Calculated properties

| crystal | symmetry | case | measured | method | remark | ΔH_f [eV atom⁻¹] |
|---|---|---|---|---|---|---|
| Mg12S10TeSe | C2 | - | - | DFT-HSE06 | - | -1.50 |
| TaTi2Ge | P4/mmm | - | - | PET-MAD-S 1.6 (machine-learned potential) | - | -0.38 |
| Mo3B4 | Immm | - | - | DFT (LDA) | doubtful: it includes the strain energy of another functional's geometry | -0.48 |
| Pd2GeO6 | C2/m | sheet, 1 layer | - | DFT-PBEsol | doubtful: it includes the strain energy of another functional's geometry | -0.88 |
| ReW3Se4Te4 | Imm2 | - | - | MS-B86bl | doubtful: it includes the strain energy of another functional's geometry | -0.16 |
| CuAg | Cmmm | - | - | DFT-r2SCAN | - | 0.08 |
| GaPdMg | I4mm | - | - | DFT-PBEsol | - | -0.58 |
| Al3NiRh2Zr2Hf | Amm2 | - | - | DFT-PBEsol | - | -0.80 |
| Sn3BiLa2O6Br3 | Cm | - | - | MACE-MPA-0 (machine-learned potential) | - | -2.08 |
| PtFe3 | P6_3/mmc | - | - | DFT-PBEsol | - | -0.02 |
| BiAuRb2 | Cmcm | - | - | r2SCAN+D3(BJ)-ATM | - | -0.51 |
| BiGaPt2Hf2 | I-42d | - | - | DFT-PBEsol | - | -0.81 |
| Ru2YLaSi2 | P4mm | - | - | DFT-HSE06 | - | -0.96 |
| Ga7Te10 | R32 | - | formation enthalpy = -958 kJ/mol (relying on a tabulated enthalpy of Ga₂Te₃, at 298 K, by the electromotive force method) | r2SCAN+D3(BJ) | - | -0.39 |
| Ag4SiCO6 | Pm | - | - | DFT-PBEsol | - | -1.06 |
| AgPt3 | R-3m | - | - | PET-OMat-S (machine-learned potential) | - | -0.01 |